Simulation summary

| compound | symmetry | system | theory | result | experiment |
|---|---|---|---|---|---|
| D022 Pd3Nb | - | - | GGA-PBEsol | elastic constant C13 178.2 GPa; elastic constant C33 329.9 GPa; elastic constant C44 124.5 GPa; Poisson's ratio (Hill average) 0.316; longitudinal speed of sound in a polycrystal 5.588 km/s; transverse speed of sound in a polycrystal 2.899 km/s | - |
| NbC | No. 187 | in the unit cell of NbN | GGA-PBEsol | elastic constant C13 188.3 GPa; elastic constant C33 842.8 GPa; elastic constant C44 66.80 GPa; Poisson's ratio (Hill average) 0.339; longitudinal speed of sound in a polycrystal 8.123 km/s; transverse speed of sound in a polycrystal 4.007 km/s | unstrained NbC (Fm-3m): Poisson's ratio 0.229 |
| alpha-Sc | - | P = 2 GPa | GGA-PBEsol | elastic constant C13 34.92 GPa; elastic constant C33 115.3 GPa; elastic constant C44 34.34 GPa; Poisson's ratio (Hill average) 0.261; longitudinal speed of sound in a polycrystal 5.877 km/s; transverse speed of sound in a polycrystal 3.343 km/s | Sc (P63/mmc) at ambient pressure: C13 29.4 GPa (single crystal), longitudinal speed of sound 5.57 km/s (polycrystal, transducer transit time), transverse speed of sound 3.07 km/s (polycrystal, transducer transit time); Sc (hcp, α, P63/mmc) at ambient pressure: Poisson's ratio 0.279 (298 K); Sc (hexagonal, P63/mmc) at ambient pressure: C33 107 GPa (single crystal, 298 K); Sc (α, close-packed hexagonal, P63/mmc) at ambient pressure: C44 27.2 GPa (single crystal, 300 K) |
| NbZrSi | No. 156 | - | GGA-PBEsol | elastic constant C13 103.7 GPa; elastic constant C33 220.7 GPa; elastic constant C44 60.57 GPa; Drude plasma energy (mean over directions) 4.442 eV; Drude plasma energy (in the basal plane) 4.841 eV; Drude plasma energy (along c) 3.509 eV | - |
| TaTiCN | No. 123 | - | DFT-LDA | elastic constant C13 129.9 GPa; elastic constant C33 774.4 GPa; elastic constant C44 179.1 GPa; Poisson's ratio (Hill average) 0.227; longitudinal speed of sound in a polycrystal 7.776 km/s; transverse speed of sound in a polycrystal 4.623 km/s | - |
| InBN2 | No. 115 | - | GGA-PBEsol | elastic constant C13 155.2 GPa; elastic constant C33 429.6 GPa; elastic constant C44 119.2 GPa; Poisson's ratio (Hill average) 0.278; longitudinal speed of sound in a polycrystal 7.595 km/s; transverse speed of sound in a polycrystal 4.209 km/s | - |
| ZrTaCN | P4/mmm | - | GGA-PBEsol | elastic constant C13 116.7 GPa; elastic constant C33 636.4 GPa; elastic constant C44 147.9 GPa; Poisson's ratio (Hill average) 0.236; longitudinal speed of sound in a polycrystal 7.183 km/s; transverse speed of sound in a polycrystal 4.221 km/s | - |
| hcp Ag | P63/mmc | - | GGA-PBEsol | elastic constant C13 78.89 GPa; elastic constant C33 190.3 GPa; elastic constant C44 27.80 GPa; Poisson's ratio (Hill average) 0.365; longitudinal speed of sound in a polycrystal 3.926 km/s; transverse speed of sound in a polycrystal 1.809 km/s | Ag (Fm-3m): transverse speed of sound 1.59 km/s (293 K, isotropic solid); Ag (fcc, Fm-3m): Poisson's ratio 0.367; Ag (phase not stated): longitudinal speed of sound 3.65 km/s (bulk (plate) velocity) |